Benchmark for Tl2Nb3Br9 (C2/m)

Volume. Calculations give 29.13 Å³/atom with HSEsol and 28.64 Å³/atom with r2SCAN+rVV10. Measurements give 28.82 Å³/atom (diffraction).